DFT results

Within DFT-PBE, cubic RbCl (Pm-3m, #221) (+3.6% axial strain in the [110] direction) is found to have an εs of 10.6. Experiment gives unstrained RbCl (NaCl type, Fm-3m) a static permittivity of 5. α-TeO2 ((001) in-plane biaxial strain of +0.8%) was studied in DFT-PBE, where its εs equals 24.6. In experiments on unstrained TeO2 (P41212), the static permittivity is 23.44 (single crystal). wurtzite AlSb (ε_biax = +2.25% in the (0001) plane, all other strains zero) was studied in DFT (LDA) (remark: doubtful), where its εs equals 13.5. In experiments on unstrained AlSb (zincblende, F-43m), the static permittivity is 11. Within DFT-r2SCAN, ilmenite-type MgGeO3 (R-3) is found to have an εs of 10.2. Experiment gives MgGeO3 (Pbca) a static permittivity of 6.8 (polycrystal, microwave dielectric measurement). half-Heusler ZrCoBi (uniaxially strained by -1.5% along [001], zero transverse strain) was studied in DFT-PBEsol, where its εs equals 28.6. orthorhombic ordered Mg0.5Zn0.5Te0.25Se0.75 (Fmm2, #42) was studied in DFT-PBE, where its εs equals 9.4. perovskite BaZrS3 (Pnma, #62) ((100) in-plane biaxial strain of +3%) was studied in DFT-r2SCAN (remark: doubtful), where its εs equals 40.0. As measured, unstrained BaZrS3 (distorted perovskite (GdFeO3 type), Pnma) has a static permittivity of 80 (single crystal, impedance spectroscopy). trigonal ScBN2 (P3m1, #156) was studied in DFT-PBEsol, where its εs equals 35.9. Within DFT-PBEsol, Cu3NbS4 (P-43m) (on the lattice of Cu3VS4) is found to have an εs of 7.6. zircon-type BTaO4 was studied in DFT-PBEsol, where its εs equals 14.5. Within DFT (LDA), β-Li3N (P63/mmc) (+0.75% biaxial strain in the (10-10) plane) is found to have an εs of 12.5. In experiments on unstrained Li3N (P6/mmm), the static permittivity is 10.5 (in the basal plane, infrared reflectivity). orthorhombic LiC (Immm, #71) ((001) in-plane biaxial strain of -1.2%) was studied in DFT-PBEsol, where its εs equals 6.0. 4H-SiC (P63mc) was studied in DFT-PBEsol, where its εs equals 10.6. Measurements on it find a static permittivity of 10 (4H). Within DFT-PBEsol, tetragonal Sr2ZrSnO6 (I4/m, #87) (-0.8% axial strain in the [001] direction) is found to have an εs of 26.4. rhombohedral K4CdP2 (R-3m, #166) (-1.6% axial strain in the [11-20] direction) was studied in DFT-r2SCAN (remark: doubtful), where its εs equals 7.7. trigonal ordered Ga0.5Al0.5P (P3m1, #156) was studied in DFT-PBEsol, where its εs equals 11.6.